DFT results

Crystal & Symmetry & Case & Theory & Remark & Result & experiment \\
\hline
BAs & - & sheet & PET-MAD-S 1.6 (machine-learned potential) & - & in-plane ⟨Y_2D⟩ 120.9 N/m & - \\
ZnHgSeTe & Pmm2 & - & PBEsol+D3 & - & formation enthalpy -0.2 eV atom⁻¹ & - \\
WCrO6 & P4/mmm & - & SCAN & doubtful: it includes the strain energy of another functional's geometry & formation enthalpy -1.7 eV atom⁻¹ & - \\
ScGaO3 & Pm-3m & - & DFT-PBE & - & electron effective mass 0.71 m₀ & - \\
W4S7Te & P3m1 & +3% uniaxial strain along [11-20] & GFN1-xTB (tight binding) & - & energy difference ΔE with respect to the unstrained lattice 9.151 meV per atom; uniaxial stress σ (positive in tension) 5.420 GPa & - \\
W4Nb3 & C2/m & - & DFT-PBE & - & calculated band gap 0.0 eV & - \\
PbHgS2 & P3m1 & - & DFT-PBEsol & - & formation enthalpy -0.2 eV atom⁻¹ & - \\
2H-WSSe & - & - & hybrid DFT (HSE06) & - & calculated band gap 1.3 eV & WSSe (P3m1): optical gap 1.89 eV (film, 1 layer, 4 K, reflectance contrast and photoluminescence) \\
Hg2Zn5S6Se & R3m & -0.75% biaxial strain in the (0001) plane & DFT-PBE & - & a 3.935 Å; lattice parameter c 69.54 Å; crystallographic density D_x 5.339 g/cm³; average nearest-neighbor distance ⟨d_NN⟩ 2.394 Å; minimum first-shell coordination distance d_min of Hg 2.531 Å; longest Hg–neighbour distance in the first coordination sphere 2.639 Å & - \\
Ti4Co7Al6 & Im-3m & - & DFT-PBEsol & - & V/N 13 Å^3/atom & - \\
TaVTe2 & R-3m & - & DFT-PBEsol & - & V/N 19 Å^3/atom & - \\
TiAlN2 & P-4m2 & - & DFT (LDA) & - & density of states within about 0.2 eV of the Fermi energy 0.560 states/eV per atom; avg. Fermi velocity v_F 3.078 10⁵ m/s & - \\
Al & Fm-3m & - & CHGNet 0.3.0 (machine-learned potential) & - & bulk modulus B_0 51 GPa & bulk modulus 70 GPa (approximate) \\
alpha-cristobalite-like CO2 & P4_12_12 & - & PBEsol+D3(BJ) & - & V/N 7 Å^3/atom & CO2 (Pa-3): volume 14.82 Å³/atom (150 K, diffraction) \\
VOF3 & P21/c & - & PBE+D3(BJ) & - & a 4.850 Å; cell length b 12.51 Å; lattice parameter c 4.791 Å; crystallographic density D_x 2.957 g/cm³; average nearest-neighbor distance ⟨d_NN⟩ 1.714 Å; conventional unit cell angle β 106.7 deg & a = 5.569, b = 5.007, c = 9.341 Å (single crystal, single-crystal X-ray diffraction, on the paper's own axes); VOF3 (phase not stated): density 2.459 g/cm³ (293 K, pycnometry) \\
InGaAlSb3 & Imm2 & - & RPBE & - & calculated band gap 0.4 eV & - \\
LaCuOS & P4/nmm & -2% biaxial strain in the (001) plane & hybrid DFT (HSE06) & - & calculated minimum direct band gap 2.918 eV & unstrained LaCuOS (ZrCuSiAs type, P4/nmm): band gap 3.1 eV (direct) \\
GeSi3 & P3m1 & -2.4% biaxial strain in the (0001) plane & DFT-PBE & - & V/N 20 Å^3/atom & - \\
cubic HfO2 & Fm-3m & - & DFT-PBEsol & - & crystallographic density D_x 10.88 g/cm³; a 5.047 Å; average distance from the Hf site to its 8 nearest neighbors 2.185 Å & density 10.43 g/cm³ (cubic), a = 5.1 Å (CaF2 type (C1)) \\
2H-GaP & - & - & DFT-PBE & without LO-TO splitting & highest Γ-point phonon frequency 354 cm^-1 & GaP (F-43m): highest zone-centre phonon 366 cm⁻¹ (300 K, infrared reflectivity) \\
ScBi2AlO6 & R3 & +3% biaxial strain in the (0001) plane, other dimensions held & DFT-PBEsol & - & electron effective mass 0.56 m₀ & - \\
AgCu2Sn & R3m & at 2 GPa & DFT (r2SCAN) & - & density of states within about 0.2 eV of the Fermi energy 0.208 states/eV per atom & - \\
MoSbBr & P-6m2 & - & DFT (LDA) & - & density of states within about 0.2 eV of the Fermi energy 1.049 states/eV per atom & - \\
Ge2C & Imma & - & DFT-PBEsol & - & density of states within about 0.2 eV of the Fermi energy 0.358 states/eV per atom & - \\